Computed values

NaLiO (F-43m, no. 216) was studied in hybrid DFT (HSE06), where its calculated energy band gap equals 4.64 eV.
Within SevenNet-l3i5 (machine-learned potential), ordered Cs0.5Rb0.5LiSe (P4mm, no. 99) is found to have a lowest q = 0 optical phonon frequency ν_opt (minus sign if imaginary) of 56.15 1/cm.
Al3N2P (I-4m2, no. 119) (at the lattice parameters of Ga3N2P) was studied in HISS, where its calculated minimum vertical band gap equals 1.811 eV.
Within HISS, Sr8RuIr3 (Pm-3m, no. 221) (+2% [111] uniaxial strain) is found to have a near-Fermi-level density of states (DOS, window half-width ≈ 0.4 eV) of 0.592 states/eV per atom, a strain energy of 0.600 meV atom⁻¹ and a uniaxial normal stress (compression negative) of 0.318 GPa.
NbAuAl (P-6m2, no. 187) was studied in GAM, where its volume per atom equals 17.0 Å^3/atom.
Within PET-MAD-S 1.6 (machine-learned potential), SrAg2PbS4 (I-42m, no. 121) (uniaxially strained by +1.5% along [100], zero transverse strain) is found to have a lowest q = 0 optical phonon frequency ν_opt (minus sign if imaginary) of 53.99 1/cm.
Rh3Al5 (Fmm2, no. 42) was studied in PBEsol+DMFT, where its max. long-lived d moment (PM state) equals 0.041 μ_B, its largest instantaneous d-shell magnetic moment equals 1.123 μ_B and its QP mass enhancement equals 1.052.
ordered Mg2Si0.5Ge0.5O4 (F-43m, no. 216) was studied in WC (remark: doubtful), where its reciprocal of the direction-averaged inverse hole effective mass equals 2.105 m₀.
Within DFT (r2SCAN), ordered AlP0.5Sb0.5 (R3m, no. 160) is found to have a lowest q = 0 optical phonon frequency ν_opt (minus sign if imaginary) of 47.46 1/cm.
Within hybrid DFT (HSE06), zinc cyanamide (R-3m, no. 166) is found to have a calculated energy band gap of 3.41 eV. When ZnCN2 (I-42d) is measured, the band gap is 4.32 eV (indirect gap).
Cs2SrMg2S4 (C2/m, no. 12) (-1.6% (001) biaxial strain) was studied in DFT (r2SCAN) (remark: without LO-TO splitting), where its top zone-centre optical mode equals 399 1/cm.
MgZnSi2As4 (Pc) was studied in DFT (r2SCAN), where its reciprocal of the direction-averaged inverse hole effective mass equals 0.279 m₀, its highest Γ-point phonon frequency of the simulation cell equals 406.2 1/cm and its E_mix (ref. MgSiAs2 and ZnSiAs2, both Pna21) equals 9.310 meV atom⁻¹.